First-principles data

compound	symmetry	system	functional	remark	computed band gap [eV]	lab value
villiaumite (sodium fluoride)	-	-	PBE0	-	9.2	band gap 11.6 eV (NaCl structure)
TaHfPt2Te8	P2/m	-	AM05	doubtful: it relaxed to a cell whose proportions differ from the given one's by over 8%	0.0	-
Ge4SSe3	Pm, no. 6	-0.8% (001) biaxial strain	HSE06@PBE	-	1.2	GeS0.25Se0.75 (alloy, Pnma): band gap 1.27 eV (nanostructure, diffuse reflectance)
Mg3CdO4	Pm-3m, no. 221	(111) plane strained biaxially by -1.5%, remaining dimensions unchanged	HSE06	-	2.7	-
Sr2SnTiO6	P4/mmm, no. 123	-	PBE	-	1.9	-
hafnium titanate (HfTiO4)	P-42_1m, no. 113	under uniaxial strain of -0.5% in the [100] direction	rev-vdW-DF2	-	2.2	HfTiO4 (orthorhombic, Pbcn): optical gap 3.42 eV (film, as deposited, indirect allowed transition, XPS Hf:Ti 0.48:0.52, optical absorption)
WTaNbMo3	Cmm2	-	revPBE	-	0.0	-
CoWP	Pnma	+0.5% uniaxial strain along [010]	AM05	-	0.0	-
WMoO6	Amm2, no. 38	under uniaxial strain of +3% in the [010] direction	GW (G₀W₀@PBE)	-	2.8	-
TaGeC2	P6_3mc, no. 186	using the TaSiC2 cell parameters	PBEsol	-	0.0	-
CdSnO2	P4mm, no. 99	using the MgSnO2 cell parameters	LDA	-	0.4	-
Ti2SeS	Imm2, no. 44	(100) plane strained biaxially by +1.5%, remaining dimensions unchanged	GFN1-xTB (tight binding)	-	0.0	-